DFT results

At the HSE06+D3(BJ) level, SO3 [No. 14] (under biaxial strain of +3% in the (010) plane, other dimensions fixed) shows a lowest optical phonon at the zone centre (negative if imaginary) of 33.39 cm⁻¹.
At the DFT (PBEsol) level, ScAgF4 [No. 123] shows a static dielectric constant of 14.9.
At the HSE06 hybrid DFT level, ordered Mg0.4Zn0.6O [No. 8] (lattice parameters set to Cd2Zn3O5 values) shows a lowest optical phonon at the zone centre (negative if imaginary) of 115.8 cm⁻¹.
According to HSE06 hybrid DFT, RuCu3Al4 [No. 123] has a lowest optical phonon at the zone centre (negative if imaginary) of 93.68 cm⁻¹.
At the DD-PBE0 level, MgInAlO4 [No. 160] shows a theoretical smallest direct gap of 5.478 eV.
As measured, ZnSiAs2 (I-42d) at ambient pressure has a band gap of 1.74 eV (experimental pseudodirect gap quoted from Landolt-Börnstein). At the HSE06 hybrid DFT level, chalcopyrite ZnSiAs2 [No. 122] (under 6 GPa) shows a theoretical band gap of 1.67 eV.
At the DFT (PBEsol) level, AgB [No. 139] shows a resistivity times mean free path, ρλ (in the basal plane) of 9.468 10⁻¹⁶ Ω m² and a resistivity times mean free path, ρλ (along c) of 18.51 10⁻¹⁶ Ω m².
According to r2SCAN meta-GGA, Be2Cd3SSe4 [No. 44] has a static dielectric constant of 9.4.
According to EAM (force field), Zr8Co3Ni [No. 89] has a bulk modulus of 128 GPa.
At the AM05 level, CdHgS2 [P-4m2] shows an energy of mixing from CdS and HgS in the F-43m structure of 2.208 meV/atom.
At the SevenNet-l3i5 (machine-learned potential) level, CaZrPd2 [No. 123] shows a lowest optical phonon at the zone centre (negative if imaginary) of 67.73 cm⁻¹.
According to DFT (PBEsol), YScCu2Ga2 [No. 164] has a lowest optical phonon at the zone centre (negative if imaginary) of 82.34 cm⁻¹, a resistivity from phonons at 300 K (in the basal plane) of 25.79 μΩ cm, a resistivity from phonons at 300 K (along c) of 27.22 μΩ cm, an electron-phonon coupling constant λ of 0.359 and an electrons' mean free path at 300 K of 6.731 nm.
According to DFT-LDA, PoGa2Te4 [No. 87] has a theoretical band gap of 0.98 eV.
At the vdW-DF level, Ta4VC2N3 [No. 156] shows a density of states within about 0.2 eV of the Fermi level of 0.516 states/eV per atom.
In the lab, unstrained CdSiP2 (I-42d) shows a refractive index of 3.379 (at 632.8 nm, along c, 300 K). At the DFT (PBEsol) level, chalcopyrite CdSiP2 (uniaxial strain ε = +1.2% along [110]) (remark: doubtful) shows a mean electronic relative permittivity of 11.09 and a long-wavelength refractive index (mean over directions) of 3.331.
At the HSE06 hybrid DFT level, K2InF5 [P4/mmm] shows a lowest optical phonon at the zone centre (negative if imaginary) of -76.18 cm⁻¹.
According to optB88-vdW, Zr2SSeTe2 [No. 156] has a density of states within about 0.2 eV of the Fermi level of 0.522 states/eV per atom.
At the r2SCAN meta-GGA level, Zr3Hf3Ge2Si [No. 189] shows a density of states within about 0.4 eV of the Fermi level of 0.545 states/eV per atom and a highest zone-centre vibration of the computed cell of 423.0 cm⁻¹.
According to GW (G0W0 from r2SCAN), PbP2O6 [No. 12] has a theoretical band gap of 6.29 eV.
According to DFT (PBEsol), CoNi5 [No. 189] has an elastic constant C13 of 140.1 GPa, an elastic constant C33 of 420.6 GPa, an elastic constant C44 of 71.37 GPa, a largest spin moment on one atom of 1.827 μB, a Poisson's ratio (Hill average) of 0.319 and a longitudinal speed of sound in a polycrystal of 6.195 km/s.
According to HISS+SOC, Rb2TlI3 [No. 71] ((001) plane strained biaxially by -0.75%) has a volume of 47.7 Å³ per atom.
At the SCAN level, Sc2CuPd [Fm-3m] shows a volume of 17.3 Å³ per atom.
At the SevenNet-l3i5 (machine-learned potential) level, TiGeO4 [I-4m2] (-3.6% biaxial strain in the (110) plane) shows a volume of 11.0 Å³ per atom.
According to r2SCAN meta-GGA, KLaPo2 [P63/mmc] has a volume of 42.0 Å³ per atom.
According to M08-HX, CuCNSe [No. 186] (lattice parameters set to CuCNS values) has a theoretical band gap of 5.13 eV.
According to r2SCAN+D3(BJ), ordered Hf0.5Zr0.5S2 [No. 10] ((001) plane strained biaxially by -2.4%) has a theoretical smallest direct gap of 1.199 eV.
According to r2SCAN-L, ordered W0.375Mo0.625 [No. 123] (lattice parameters set to W3Cr5 values) has a density of states within about 0.2 eV of the Fermi level of 0.485 states/eV per atom.
At the r2SCAN meta-GGA level, KAgCdSeS [No. 2] shows a theoretical band gap of 2.18 eV.
According to DFT (PBEsol), Ir2SnPb3 [No. 224] has a volume of 23.3 Å³ per atom.
At the HSE06 hybrid DFT level, Cu5Ag [F-43m] shows a bulk modulus of 109 GPa.
At the DFT (PBEsol) level, LaHgO6I [No. 149] shows a hole mass (harmonic mean over directions) of 3.497 m_e, a shear modulus (Hill average) of 33.97 GPa, a Young's modulus (Hill average) of 92.84 GPa, an elastic constant C11 of 188.7 GPa and an elastic constant C12 of 132.6 GPa.
At the r2SCAN meta-GGA level, Bi2ScAlO6 [R3] shows a bulk modulus of 116 GPa.